Relaxed structures from a DFT study of interstitial Pt in MoSe2 (P63/mmc)

They can include metastable forms and reference structures, such as a clean host or a free molecule. Learned potentials proposed many of the starting structures, and made any amorphous part.

A periodic cell (Mo18PtSe36, charge -1, net moment 1 μB), relaxed in HSE06:
55
Lattice="9.916 0 0 4.958 8.5875 0 0 0 13.0926" pbc="T T T"
Pt 9.914 0 -0.001
Se 1.657 0.96 1.712
Se 4.963 0.974 1.721
Se 8.259 0.963 1.717
Se 3.321 3.817 1.723
Se 6.598 3.816 1.732
Se 9.916 3.815 1.706
Se 4.959 6.679 1.715
Se 8.258 6.687 1.706
Se 11.573 6.687 1.707
Mo 8.261 4.771 3.344
Mo 11.569 4.764 3.341
Mo 9.909 7.642 3.341
Mo 3.317 1.916 3.38
Mo 6.593 1.915 3.389
Mo 9.913 1.911 3.354
Mo 4.953 4.756 3.39
Mo 6.61 7.635 3.356
Mo 13.216 7.634 3.357
Se 1.653 0.959 4.99
Se 4.957 0.95 5.002
Se 8.268 0.958 4.993
Se 3.299 3.822 5.004
Se 6.623 3.828 5.006
Se 9.918 3.826 4.976
Se 4.96 6.687 4.993
Se 8.272 6.681 4.977
Se 11.56 6.678 4.973
Se 3.314 1.91 8.113
Se 6.602 1.907 8.109
Se 9.913 1.901 8.092
Se 4.955 4.761 8.11
Se 8.251 4.759 8.081
Se 11.574 4.766 8.083
Se 6.606 7.629 8.093
Se 9.917 7.637 8.085
Se 13.221 7.628 8.095
Mo 4.965 0.946 9.745
Mo 1.657 0.953 9.728
Mo 8.264 0.952 9.729
Mo 3.305 3.823 9.745
Mo 6.612 3.816 9.742
Mo 9.921 3.831 9.696
Mo 4.96 6.677 9.731
Mo 8.28 6.672 9.698
Mo 11.556 6.671 9.706
Se 3.3 1.901 11.379
Se 6.616 1.901 11.379
Se 9.915 1.907 11.371
Se 4.957 4.772 11.38
Se 8.275 4.772 11.354
Se 11.553 4.77 11.363
Se 6.614 7.626 11.368
Se 9.911 7.613 11.365
Se 13.217 7.628 11.373

A periodic cell (Mo18PtSe36, charge +2), relaxed in DD-RSH-CAM:
55
Lattice="9.916 0 0 4.958 8.5875 0 0 0 13.0926" pbc="T T T"
Pt 3.3 1.904 0.468
Se 1.519 0.877 1.718
Se 5.091 0.887 1.718
Se 8.264 0.955 1.723
Se 6.616 3.819 1.726
Se 9.917 3.82 1.724
Se 3.314 3.964 1.716
Se 4.959 6.678 1.721
Se 8.267 6.679 1.725
Se 11.578 6.683 1.714
Mo 3.295 1.9 3.267
Mo 8.261 4.77 3.348
Mo 6.624 1.911 3.362
Mo 9.886 1.909 3.362
Mo 4.97 4.779 3.361
Mo 11.551 4.785 3.356
Mo 6.596 7.607 3.362
Mo 9.922 7.61 3.357
Mo 13.217 7.628 3.355
Se 3.302 3.791 4.946
Se 1.674 0.968 4.953
Se 4.928 0.968 4.951
Se 8.258 0.953 4.999
Se 6.621 3.826 4.997
Se 9.913 3.827 4.994
Se 4.952 6.678 4.999
Se 8.267 6.679 4.994
Se 11.573 6.683 5
Se 3.307 1.906 8.117
Se 6.63 1.913 8.11
Se 9.899 1.91 8.109
Se 4.976 4.778 8.109
Se 8.266 4.769 8.14
Se 11.555 4.778 8.108
Se 6.606 7.61 8.108
Se 9.921 7.61 8.107
Se 13.222 7.629 8.132
Mo 1.62 0.936 9.726
Mo 5 0.933 9.727
Mo 3.309 3.866 9.728
Mo 8.268 0.966 9.759
Mo 6.61 3.816 9.764
Mo 9.929 3.814 9.762
Mo 4.97 6.677 9.758
Mo 8.268 6.696 9.762
Mo 11.565 6.677 9.756
Se 3.303 1.908 11.234
Se 6.606 1.898 11.389
Se 9.915 1.897 11.389
Se 4.949 4.777 11.39
Se 8.264 4.774 11.391
Se 11.572 4.779 11.392
Se 6.599 7.641 11.388
Se 9.922 7.638 11.391
Se 13.218 7.633 11.389

A periodic cell (Mo18PtSe36, charge +1, net moment 1 μB), relaxed in DD-RSH-CAM:
55
Lattice="9.916 0 0 4.958 8.5875 0 0 0 13.0926" pbc="T T T"
Pt 3.295 1.9 0.466
Se 1.506 0.873 1.711
Se 5.099 0.885 1.711
Se 8.262 0.958 1.725
Se 6.618 3.822 1.728
Se 9.915 3.821 1.725
Se 3.314 3.974 1.71
Se 4.958 6.678 1.723
Se 8.265 6.679 1.724
Se 11.575 6.683 1.718
Mo 3.296 1.9 3.263
Mo 6.627 1.916 3.369
Mo 9.885 1.913 3.369
Mo 4.972 4.78 3.367
Mo 8.263 4.771 3.354
Mo 11.55 4.784 3.361
Mo 6.598 7.604 3.368
Mo 9.92 7.609 3.361
Mo 13.217 7.629 3.359
Se 4.927 0.969 4.95
Se 3.303 3.783 4.948
Se 8.26 0.95 5.007
Se 1.679 0.969 4.952
Se 6.623 3.825 5.003
Se 9.914 3.825 5
Se 4.952 6.678 5.006
Se 8.268 6.678 4.999
Se 11.573 6.681 5.004
Se 3.306 1.908 8.112
Se 6.63 1.916 8.105
Se 9.897 1.913 8.104
Se 4.976 4.78 8.105
Se 8.266 4.771 8.137
Se 11.553 4.78 8.103
Se 6.606 7.611 8.104
Se 9.919 7.612 8.102
Se 13.221 7.63 8.131
Mo 1.619 0.935 9.72
Mo 5.001 0.933 9.722
Mo 3.309 3.866 9.723
Mo 8.267 0.966 9.758
Mo 6.609 3.816 9.76
Mo 9.93 3.814 9.759
Mo 4.97 6.676 9.758
Mo 8.268 6.696 9.759
Mo 11.563 6.676 9.755
Se 3.303 1.906 11.236
Se 6.605 1.898 11.389
Se 9.92 1.896 11.389
Se 4.949 4.772 11.39
Se 8.265 4.772 11.391
Se 11.575 4.774 11.391
Se 6.602 7.642 11.389
Se 9.922 7.639 11.391
Se 13.219 7.631 11.389

A periodic cell (Mo18PtSe36), relaxed in DD-RSH-CAM:
55
Lattice="9.916 0 0 4.958 8.5875 0 0 0 13.0926" pbc="T T T"
Pt 3.285 1.892 0.468
Se 1.482 0.86 1.694
Se 5.117 0.88 1.696
Se 8.26 0.962 1.731
Se 6.622 3.824 1.73
Se 9.912 3.821 1.727
Se 3.318 3.988 1.694
Se 4.959 6.674 1.73
Se 8.264 6.678 1.726
Se 11.572 6.681 1.727
Mo 3.296 1.9 3.256
Mo 6.629 1.923 3.381
Mo 9.884 1.918 3.38
Mo 4.978 4.777 3.378
Mo 8.266 4.773 3.364
Mo 11.549 4.781 3.369
Mo 6.602 7.601 3.377
Mo 9.917 7.609 3.369
Mo 13.217 7.63 3.367
Se 1.687 0.974 4.95
Se 4.92 0.975 4.948
Se 3.304 3.773 4.947
Se 8.26 0.95 5.018
Se 6.627 3.827 5.013
Se 9.914 3.824 5.008
Se 4.953 6.678 5.016
Se 8.267 6.679 5.007
Se 11.571 6.679 5.011
Se 3.306 1.909 8.103
Se 6.63 1.917 8.1
Se 9.896 1.914 8.099
Se 4.976 4.781 8.101
Se 8.266 4.772 8.133
Se 11.553 4.782 8.099
Se 6.606 7.612 8.098
Se 9.919 7.613 8.098
Se 13.221 7.631 8.129
Mo 1.622 0.936 9.712
Mo 4.997 0.935 9.715
Mo 3.309 3.862 9.716
Mo 8.267 0.967 9.755
Mo 6.609 3.816 9.755
Mo 9.931 3.814 9.755
Mo 4.971 6.676 9.754
Mo 8.268 6.695 9.755
Mo 11.562 6.676 9.751
Se 3.302 1.905 11.245
Se 6.602 1.899 11.386
Se 9.925 1.896 11.386
Se 4.948 4.767 11.386
Se 8.266 4.771 11.389
Se 11.578 4.77 11.388
Se 6.606 7.645 11.386
Se 9.921 7.641 11.387
Se 13.22 7.63 11.386

A periodic cell (Mo18PtSe36, charge -2), relaxed in DD-RSH-CAM:
55
Lattice="9.916 0 0 4.958 8.5875 0 0 0 13.0926" pbc="T T T"
Pt 14.871 8.587 0.001
Se 1.666 0.964 1.705
Se 4.965 0.979 1.724
Se 8.256 0.96 1.713
Se 3.329 3.815 1.728
Se 6.59 3.812 1.745
Se 9.915 3.816 1.707
Se 4.955 6.681 1.708
Se 8.257 6.685 1.709
Se 11.569 6.684 1.713
Mo 8.259 4.767 3.348
Mo 11.573 4.754 3.344
Mo 9.902 7.649 3.346
Mo 3.326 1.92 3.398
Mo 6.592 1.915 3.407
Mo 9.915 1.906 3.351
Mo 4.952 4.759 3.41
Mo 6.607 7.641 3.354
Mo 13.219 7.637 3.36
Se 4.959 0.947 5.018
Se 1.651 0.96 4.996
Se 8.274 0.958 5.001
Se 3.301 3.825 5.02
Se 6.622 3.829 5.018
Se 9.918 3.822 4.976
Se 4.963 6.696 5.001
Se 8.268 6.679 4.98
Se 11.556 6.675 4.973
Se 3.318 1.913 8.113
Se 6.605 1.909 8.105
Se 9.911 1.892 8.084
Se 4.956 4.765 8.11
Se 8.252 4.759 8.069
Se 11.572 4.763 8.067
Se 6.599 7.63 8.085
Se 9.915 7.64 8.069
Se 13.222 7.627 8.09
Mo 4.972 0.938 9.739
Mo 8.267 0.947 9.731
Mo 1.655 0.95 9.726
Mo 3.301 3.834 9.742
Mo 6.615 3.82 9.738
Mo 9.922 3.827 9.677
Mo 4.959 6.681 9.734
Mo 8.281 6.673 9.68
Mo 11.548 6.668 9.689
Se 8.283 4.776 11.342
Se 3.305 1.903 11.372
Se 6.617 1.903 11.376
Se 9.919 1.904 11.378
Se 4.958 4.772 11.379
Se 11.545 4.772 11.359
Se 6.616 7.629 11.372
Se 9.909 7.609 11.363
Se 13.209 7.624 11.38

A periodic cell (Mo18PtSe36, charge -1, net moment 1 μB), relaxed in DD-RSH-CAM:
55
Lattice="9.916 0 0 4.958 8.5875 0 0 0 13.0926" pbc="T T T"
Pt 9.914 -0.001 -0.001
Se 1.659 0.962 1.716
Se 4.963 0.975 1.721
Se 8.258 0.963 1.721
Se 3.321 3.817 1.723
Se 6.598 3.816 1.733
Se 9.916 3.815 1.706
Se 4.959 6.678 1.718
Se 8.258 6.687 1.707
Se 11.573 6.687 1.708
Mo 8.261 4.771 3.345
Mo 11.569 4.764 3.341
Mo 9.908 7.642 3.342
Mo 3.318 1.917 3.382
Mo 6.593 1.916 3.39
Mo 9.913 1.911 3.356
Mo 4.952 4.755 3.392
Mo 6.61 7.635 3.358
Mo 13.216 7.634 3.36
Se 1.653 0.96 4.993
Se 4.957 0.95 5.004
Se 8.268 0.958 4.996
Se 3.299 3.822 5.006
Se 6.623 3.829 5.008
Se 9.918 3.826 4.978
Se 4.961 6.687 4.996
Se 8.272 6.681 4.979
Se 11.559 6.678 4.975
Se 3.314 1.91 8.111
Se 6.601 1.907 8.107
Se 9.913 1.901 8.09
Se 4.955 4.761 8.108
Se 8.251 4.759 8.079
Se 11.574 4.765 8.08
Se 6.606 7.629 8.09
Se 9.916 7.637 8.082
Se 13.22 7.628 8.093
Mo 4.965 0.946 9.745
Mo 1.658 0.954 9.726
Mo 8.264 0.952 9.727
Mo 3.305 3.824 9.745
Mo 6.612 3.816 9.741
Mo 9.921 3.832 9.695
Mo 4.961 6.677 9.729
Mo 8.281 6.672 9.697
Mo 11.556 6.671 9.705
Se 3.3 1.901 11.378
Se 6.616 1.9 11.379
Se 9.915 1.908 11.367
Se 4.957 4.772 11.38
Se 8.275 4.772 11.354
Se 11.552 4.77 11.363
Se 6.615 7.625 11.365
Se 9.91 7.613 11.365
Se 13.216 7.626 11.37
